{"compound": "Pt₅Ni₇", "space_group": "C2/m", "method": "SevenNet-0 (machine-learned potential)", "remark": "without LO-TO splitting", "highest phonon wavenumber at q = 0 (without LO–TO splitting) [cm^-1]": 235}
{"compound": "paraguanajuatite (bismuth selenide)", "system": "Ta atom occupying a Bi lattice site, 1 in 14", "method": "TM", "remark": "doubtful: it includes the strain energy of another functional's geometry", "energy of substitution [eV]": 0.5}
{"compound": "MgRuO₄", "space_group": "P2/c", "system": "(0 0 1) surface plane, 7.6 Å film", "method": "HSE06", "remark": "doubtful: it includes the strain energy of another functional's geometry", "surface energy per unit area [J/m^2]": 0.6}
{"compound": "Ba₈ZnHg₃O₁₂", "space_group": "P1", "method": "r2SCAN", "energy of mixing ΔE_mix (reference states: Ba₂ZnO₃ and Ba₂HgO₃, both in space group C2/c) [meV/atom]": 5.534}
{"compound": "FrTl2Cl3", "space_group": "I4/mmm", "method": "N12-SX", "calculated direct band gap [eV]": 4.191, "harmonic average of the effective mass of holes over crystal directions [m0]": 0.839}
{"compound": "BaYIn₂", "space_group": "P4/mmm", "system": "Ca atom occupying a Ba lattice site, 1 in 8", "method": "r2SCAN+SOC", "energy of substitution [eV]": 0.3}
{"compound": "rock-salt SnSe", "space_group": "Fm-3m", "method": "MS1", "mean atomic volume [Å³/atom]": 27, "expt.": "volume = 27.27 Å³/atom (diffraction)"}
{"compound": "Mn3Sb2", "space_group": "R-3m", "system": "(10-11) surface, 9.0 Å film", "method": "PBEsol", "remark": "doubtful: the cells may be in different spin or electronic states, so their differences needn't come from the stated change", "DOS within ~0.2 eV of EF [states/eV per atom]": 0.938, "spin polarisation in the vicinity of the Fermi level [%]": 2.57, "maximum atom-resolved spin moment [μB]": 2.688}
{"compound": "Ba₄AsSe₂", "space_group": "P2₁/m", "method": "PBEsol", "DOS within ~0.4 eV of EF [states/eV per atom]": 0.554}
{"compound": "HMnCl₃", "system": "Cu atom occupying a Mn lattice site in a sheet, 1 in 6", "method": "PBEsol", "remark": "not the ground state", "vacuum work function [eV]": 5.9}
{"compound": "Sr₂CaIr", "space_group": "Pnma", "system": "(0 1 0) surface plane, 14.5 Å film", "method": "r2SCAN", "nearest-neighbor distance averaged over all atoms [Å]": 2.962, "slab thickness between the outermost nuclei [Å]": 13.19, "shortest interatomic distance [Å]": 2.806}
{"compound": "HfTiSi4", "space_group": "F222", "system": "(110) surface, 8.4 Å film", "method": "PBEsol", "surface energy per unit area [J/m^2]": 2.4}
{"compound": "Ca₄PdAg", "space_group": "P4/mcc", "system": "Pt atom occupying a Pd lattice site, 1 in 4", "method": "LDA", "remark": "doubtful: it includes the strain energy of another functional's geometry", "energy of substitution [eV]": -0.7}
{"compound": "In2TeSe", "space_group": "P-6m2", "system": "As substituting for Te, 12.5% As", "method": "BEEF-vdW", "remark": "doubtful", "total spin moment per cell [μB]": 0.331, "maximum atom-resolved spin moment [μB]": 0.030}
{"compound": "V₂GaC", "space_group": "P6₃/mmc", "system": "(112̄0) surface plane, 4.4 Å film", "method": "PET-OMat-S (machine-learned potential)", "surface energy per unit area [J/m^2]": 2.5}
{"compound": "In₂Ga₂BAs₅", "space_group": "I4̄m2", "system": "P atom occupying an As lattice site (next to 4 Ga), 1 in 25", "method": "AM05", "remark": "doubtful: it includes the strain energy of another functional's geometry", "energy of substitution [eV]": -0.1}
{"compound": "MoNiAs", "space_group": "P6̄2m", "system": "(101̄0) surface plane, 15.5 Å film", "method": "r2SCAN", "surface energy per unit area [J/m^2]": 1.8}
{"compound": "Nb3AsTe3", "space_group": "P63/m", "system": "Sn substituting for As, 1 in 6", "method": "r2SCAN", "lattice parameter a [Å]": 10.52, "c lattice constant [Å]": 3.618, "avg. dopant–NN distance (6 neighbors) [Å]": 2.823, "change in average atomic volume [%]": 1.458}
{"compound": "wolframite-type magnesium tungstate", "system": "Y atom occupying a Mg lattice site, 1 in 4", "method": "LDA", "total spin moment per cell [μB]": 0.999, "maximum atom-resolved spin moment [μB]": 0.485}
{"compound": "NbFe₄B₂", "space_group": "Cmmm", "system": "(1 0 0) surface plane, 5.0 Å film", "method": "HSE12s", "calculated band gap [eV]": 0.0}
{"compound": "Sn₂Si₅", "space_group": "C2/m", "system": "(1 0 0) surface plane, 16.4 Å film, hydrogen-capped", "method": "r2SCAN", "calculated direct band gap [eV]": 0.527}
{"compound": "Mo₃Pt₂Cu₃", "space_group": "P4̄m2", "system": "Ga atom occupying a Pt lattice site (next to 8 Cu and 4 Mo), 1 in 8", "method": "r2SCAN", "energy of substitution [eV]": 0.7}
{"compound": "InAl₄AsSb₄", "space_group": "R3m", "system": "Pb atom occupying an In lattice site, 1 in 4", "method": "HSE06", "calculated energy gap between occupied and unoccupied states [eV]": 0.000}
{"compound": "BaMnAs₂O₈", "space_group": "C2/m", "method": "PBEsol+U", "remark": "not the ground state; doubtful", "harmonic average of the effective mass of holes over crystal directions [m0]": 3.262}
{"compound": "Ta₈RuAlC₆", "space_group": "P6̄m2", "method": "r2SCAN", "heat of formation [eV/atom]": -0.7}
{"compound": "Ru₂CoNi₃Al₆", "space_group": "P3m1", "method": "HISS", "DOS within ~0.4 eV of EF [states/eV per atom]": 0.339}
{"compound": "Co₃Ni", "space_group": "I4/mmm", "system": "(1 0 0) surface plane, 7.0 Å film", "method": "BLYP", "vacuum work function [eV]": 4.1}
{"compound": "Y₆PdPtAg₄", "space_group": "I4/mmm", "method": "PBEsol", "heat of formation [eV/atom]": -0.6}
{"compound": "Ti₃Ga", "system": "(111) film, about 9 Å thick, with Zn for the outermost Ga", "method": "PBEsol", "calculated band gap [eV]": 0.0}
{"compound": "cubic spinel CuRh₂O₄", "method": "HISS", "maximum atom-resolved spin moment [μB]": 0.828, "expt.": "CuRh2O4 (tetragonally distorted spinel, I41/amd): ordered moment = 0.56 μB (powder, for Cu, 4 K, neutron scattering)"}
{"compound": "Sc₃Sb₂Te", "space_group": "C2/m", "method": "r2SCAN", "lattice parameter a [Å]": 7.201, "lattice parameter b [Å]": 12.50, "c lattice constant [Å]": 4.160}
{"compound": "Sn₂GeSi", "space_group": "P6₃mc", "system": "neutral vacancy on the Sn sublattice (next to 1 Ge and 3 Sn), 32-atom cell", "method": "HSE06", "DOS within ~0.4 eV of EF [states/eV per atom]": 0.230}